Computed values

In experiments on unstrained MoAs2 (C2), the volume is 16.77 Å³/atom (diffraction). According to r²SCAN, MoAs2 [C2/m] (-2% biaxial strain in the (010) plane) has a V/N of 17 Å³ per atom.
At the GGA-PBEsol level, ZrTi2Pt3Si3 [P3m1] shows a V/N of 17 Å³ per atom.
According to optPBE-vdW, Sb4SeS [P-3m1] has a V/N of 29 Å³ per atom.
At the MEAM (force field) level, Fe5Co2Ni [R3m] (ε_biax = +2.4% in the (0001) plane) shows a V/N of 12 Å³ per atom.
According to HSE06, V2Mn4GeSi [P4/mmm] has a V/N of 11 Å³ per atom.
At the r²SCAN level, Sc5HfMn4 [P4/mmm] shows a V/N of 20 Å³ per atom.
According to r²SCAN, In2Ga3P2Sb3 [R3m] has a V/N of 28 Å³ per atom.
At the r²SCAN level, In4B3P7 [Imm2] (at 3 GPa) shows a V/N of 18 Å³ per atom.
As measured, unstrained Ag6Ge2O7 (P21) has a volume of 14.50 Å³/atom (diffraction). At the PET-OMAD-S (machine-learned potential) level, Ag6Ge2O7 [P21] (-2% uniaxial strain parallel to [001]) shows a V/N of 14 Å³ per atom.
According to LDA, Ca2Au2STeF2 [P4mm] has a V/N of 18 Å³ per atom.
According to HSE06, Cu2CdO4 [I41/a] (ε_biax = +3% in the (001) plane) has a V/N of 11 Å³ per atom.
According to PET-OMAD-S (machine-learned potential), ScCu2Zn [Fm-3m] has a V/N of 14 Å³ per atom.
According to MACE-MPA-0 (machine-learned potential), Sn2Si5C [I-4] (ε_biax = +3.6% in the (001) plane) has a V/N of 21 Å³ per atom.
According to HSE06, MgZn2SeTe2 [P3m1] has a V/N of 28 Å³ per atom.
When unstrained SiO2 (P6222) is measured, the volume is 13.23 Å³/atom (diffraction). According to r²SCAN, β-quartz SiO2 (+1.6% uniaxial strain parallel to [0001]) has a V/N of 14 Å³ per atom.
At the GGA-PBEsol level, Mn4Ru8SbAs3 [Pm-3m] (-0.75% uniaxial strain parallel to [001]) shows a V/N of 14 Å³ per atom.
According to optB88-vdW, NaLaZr2O6 [P4/mmm] has a V/N of 14 Å³ per atom.
At the r²SCAN level, ScPdGa [P-6m2] shows a V/N of 17 Å³ per atom.
At the GGA-PBEsol level, RbCoO6I [P312] shows a V/N of 15 Å³ per atom.
At the rev-vdW-DF2 level, N2O [Pnma] (at 8 GPa) shows a V/N of 11 Å³ per atom.
At the LDA level, CdZnS2 [P3m1] (ε_biax = -1% in the (0001) plane) shows a V/N of 21 Å³ per atom.
According to r²SCAN, Cu2CdSnTe4 [I-42m] has a V/N of 30 Å³ per atom.
At the PET-MAD-S 1.6 (machine-learned potential) level, Lu2OS2 [P21/c] (at 7.5 GPa) shows a V/N of 17 Å³ per atom.
According to LDA, Zr2CoAs2 [P63/mmc] has a V/N of 17 Å³ per atom.